| compound | space group | case | functional | remark | result | expt. |
|---|---|---|---|---|---|---|
| KNa2TlBrCl3 | Pm, monoclinic | (001) in-plane biaxial strain of -1.5% | CAM-B3LYP | without LO-TO splitting | highest Γ-point phonon frequency 173 cm⁻¹ | - |
| Mg3Nb2O8 | C2/m, monoclinic | -4.5% uniaxial deformation along [001], cell otherwise fixed | PBEsol | - | calculated band gap 4.43 eV | - |
| LiZn2GaS4 | I-42m, tetragonal | at 15 GPa | r2SCAN | - | ε_s 7.1 | - |
| SrCaN4 | C2, monoclinic | uniaxial strain ε = -1% along [010] | MACE-MPA-0 (machine-learned potential) | - | softest optical mode frequency at q = 0 (negative if unstable) 69.15 cm⁻¹ | - |
| Hf4GaSi | I422 | - | BEEF-vdW | - | atomic volume 19.3 Å^3/atom | - |
| Ta3MoGeP3 | Amm2 | - | WC | - | DOS within ~0.2 eV of E_F 0.259 states/eV per atom | - |
| In4PN2Sb | P-4m2, tetragonal | - | PBEsol | - | formation energy from the elements 0.16 eV per atom | - |
| ZnHg5Te6 | I222, orthorhombic | - | rVV10 | doubtful: it includes the strain energy of another functional's geometry | formation energy from the elements -0.05 eV per atom | - |
| Mg2ZnCd3Se6 | P1, triclinic | - | r2SCAN | - | polycrystalline P-wave velocity 3.987 km/s; transverse acoustic velocity v_T in polycrystalline form 1.911 km/s; elastic-constant Debye temperature T_D 213.5 K | - |
| GaI | C2/m | - | LDA | - | calculated minimum direct energy gap 0.369 eV | - |
| L21 TaNi2Al | - | using the HfNi2Al cell parameters | optB88-vdW | - | magnetization M 0.00 μB/atom | - |
| FrRuCl2F4 | P-1, triclinic | - | HSE12 | not the ground state | calculated band gap 2.96 eV | - |
| Sc3Ir2In3 | P-62m, hexagonal | - | HISS | - | calculated band gap 0.00 eV | - |
| Ag3Al | Pm-3m, cubic | - | MS-PBEl | - | DOS within ~0.2 eV of E_F 0.292 states/eV per atom; ⟨v_F⟩ 11.91 10⁵ m/s | - |
| TaVGa | Imma, orthorhombic | (100) in-plane biaxial strain of +1% | PBEsol | - | softest optical mode frequency at q = 0 (negative if unstable) 104.2 cm⁻¹ | - |
| CaPtGe | Imm2, orthorhombic | at 3 GPa | r2SCAN | - | DOS within ~0.2 eV of E_F 0.333 states/eV per atom | - |
| MgZnO2 | P3m1, trigonal | +4.5% uniaxial deformation along [0001], cell otherwise fixed | HSE06 | - | calculated minimum direct energy gap 3.311 eV | MgZnO2 (alloy, P63mc): band gap = 4.5 eV (film) |
| 3R-molybdenum disulphide | - | uniaxial strain ε = +3% along [11-20] | r2SCAN+D3(BJ) | - | softest optical mode frequency at q = 0 (negative if unstable) 283.7 cm⁻¹ | - |
| PdIn2 | R-3m, rhombohedral | - | r2SCAN | without LO-TO splitting | highest Γ-point phonon frequency 155 cm⁻¹ | - |
| Al2B6N5P3 | P3m1 | - | GFN1-xTB (tight binding) | - | isotropic shear modulus μ (Hill approximation) 103.0 GPa; Hill-averaged Young's modulus 261.7 GPa; c11 322.4 GPa; c12 132.2 GPa; c13 91.88 GPa; c33 437.5 GPa | - |
| TiRu6Rh | Fm-3m, cubic | - | revTPSS | - | atomic volume 13.7 Å^3/atom | - |
| zinc-blende SiGe | F-43m | - | PBEsol | without LO-TO splitting | highest Γ-point phonon frequency 410 cm⁻¹ | Si0.5Ge0.5 (diamond-type random alloy, Fd-3m): highest zone-centre phonon = 490 cm⁻¹ (film, 300 K, Raman scattering) |
| Li2RuGa3 | R-3m | - | PBEsol+DMFT | - | maximum PM-phase persistent d-shell moment 0.056 μB; largest instantaneous d-shell moment m_inst 1.452 μB; quasi-particle mass in units of the bare band mass 1.056 | - |
| Na2Li2ZrO4 | C2/m, monoclinic | - | r2SCAN | - | crystal density 3.306 g/cc; mean nearest-neighbour distance 2.043 angstrom; a 10.93 angstrom; lattice constant b 3.223 angstrom; cell parameter along the c axis 7.768 angstrom; conventional-cell β 127.8 ° | - |